First-principles data

Measurements on Sn3N4 (Fd-3m) find a band gap of 1.6 eV (powder, soft X-ray absorption and emission spectroscopy). HSE06@PBE predicts that Sn3N4 (I-43d, no. 220) has a calculated energy gap of 0.8 eV.
PBE0 predicts that SnMg4SiO8 (F-43m, no. 216) has a calculated energy gap of 5.7 eV.
TPSS gives Nb4Ta2AsP5 (Cm, no. 8) (+1% uniaxial strain along [001]) a calculated energy gap of 0.0 eV.
HSE06 hybrid DFT gives VTaK2O6 (Fm-3m, no. 225) a calculated energy gap of 1.8 eV.
r2SCANh predicts that ZnCdCu2F8 (I422) has a calculated energy gap of 3.9 eV.
DFT (PBE) gives WHfC2 (R-3m, no. 166) (+2.4% biaxial strain in the (11-20) plane, other dimensions held) a calculated energy gap of 0.0 eV.
rSCAN predicts that Cu2MoTi (P4mm, no. 99) has a calculated energy gap of 0.0 eV.
Experimentally, In2Zn2O5 (phase not stated) has a band gap of 2.9 eV (3.6e+20 carriers per cm³). HSE06@PBE predicts that In2Zn2O5 (P63/mmc, no. 194) has a calculated energy gap of 2.5 eV.
LDA+U predicts that AuCo2Li3O6 (C2/m, no. 12) has a calculated energy gap of 0.0 eV.
r2SCAN meta-GGA predicts that AgPtRu2 (P3m1, no. 156) (+3% biaxial strain in the (0001) plane, other dimensions held) has a calculated energy gap of 0.0 eV.
WC gives In2B2N3P (P3m1, no. 156) a calculated energy gap of 0.0 eV.
Experimentally, In0.5Ga0.5N (alloy, wurtzite, P63mc) has a band gap of 1.75 eV (film, 295 K, optical absorption). DFT (PBE) predicts that InGaN2 (P63mc) (at 4 GPa) has a calculated energy gap of 0.2 eV.
DFT (PBEsol) gives NbTa2K3O9 (P4/mmm, no. 123) a calculated energy gap of 1.6 eV.
r2SCAN meta-GGA predicts that Sn2Si3CGe4 (R3m, no. 160) has a calculated energy gap of 0.0 eV.
As measured, AlN (P63mc) has a band gap of 6.2 eV (2H, 300 K). DFT (PBE) predicts that wurtzite AlN (P63mc, no. 186) has a calculated energy gap of 4.2 eV.
HSE06@PBE gives tetragonal ZrOS (+3% uniaxial strain along [110]) a calculated energy gap of 1.9 eV.
As measured, NiO (R-3m) has a band gap of 4.0 eV (powder, O K-edge x-ray emission and absorption). RPBE gives NiO (R-3m, no. 166) a calculated energy gap of 1.0 eV.
PBE0@PBE gives InGaAl2O6 (Cm) (+1.5% biaxial strain in the (010) plane, other dimensions held) a calculated energy gap of 5.0 eV.
DFT-LDA predicts that Al4SeS3 (P3m1) (on the lattice of Ga4SeS3) has a calculated energy gap of 0.9 eV.
DFT (PBE) predicts that Eu3PBi (P-6m2, no. 187) has a calculated energy gap of 0.0 eV.
Experimentally, unstrained GaSb (sphalerite, F-43m) has a band gap of 0.68 eV (298 K). PBEsol+D3(BJ) gives GaSb (F-43m, no. 216) (on the lattice of InSb) a calculated energy gap of 0.0 eV.
PBE0+D3(BJ)-ATM gives Zn2CdMg2Te5 (Imm2, no. 44) (-1.5% biaxial strain in the (010) plane) a calculated energy gap of 3.0 eV.
PBE+D3(BJ) predicts that In2GeSiO7 (Cm, no. 8) has a calculated energy gap of 2.6 eV.
GLLB-SC gives GaScO3 (R3c, no. 161) (at 7.5 GPa) a calculated energy gap of 6.6 eV.
HSE06 hybrid DFT predicts that L12 SnPd3 (Pm-3m, no. 221) (+1% uniaxial strain along [111], other dimensions held) has a calculated energy gap of 0.0 eV.
DFT-LDA gives AlIn6P4As3 (R3m, no. 160) (-0.5% uniaxial strain along [0001]) a calculated energy gap of 0.3 eV.
DFT (PBE) gives Ga5BAs6 (P3m1, no. 156) (+3% biaxial strain in the (10-10) plane, other dimensions held) a calculated energy gap of 0.0 eV.
DFT (PBEsol) gives MgBNi3 (Pm-3m, no. 221) a calculated energy gap of 0.0 eV.
HSEsol predicts that Cd2SeS (P-4m2) (+0.75% biaxial strain in the (001) plane) has a calculated energy gap of 1.6 eV.
DFT (PBE) predicts that Co7Mo6 mu phase has a calculated energy gap of 0.0 eV.
As measured, GaAs (cubic, F-43m) has a band gap of 1.42 eV (direct). r2SCAN meta-GGA predicts that wurtzite GaAs (P63mc, no. 186) has a calculated energy gap of 0.9 eV.
HSE06 hybrid DFT gives cubic GeTiO3 a calculated energy gap of 3.2 eV.